Pb2WO5 (C2/m): theory against experiment

Highest zone-center phonon (calculated without LO-TO splitting): calculated: r²SCAN+U 945 cm⁻¹; r²SCAN 946 cm⁻¹; GGA-PBEsol 929 cm⁻¹ | measured: 923 cm⁻¹ (powder, Raman and infrared spectroscopy)
Band gap: calculated: GGA-PBE 3.11 eV; r²SCAN+rVV10 3.18 eV; PW91 2.94 eV; HSE06@PBE 4.03 eV; G₀W₀@r²SCAN 4.54 eV; r²SCAN 3.36 eV; DFT-LDA 2.84 eV; G0W0 with spin-orbit coupling 4.60 eV; rVV10 2.83 eV; DD-r²SCANH with spin-orbit coupling 4.58 eV; r²SCAN+U 3.36 eV; HSE 3.99 eV; GGA-PBEsol 2.83 eV; PBE0@PBE 4.75 eV | measured: 3.9 eV (powder, UV/Vis reflectance absorption edge)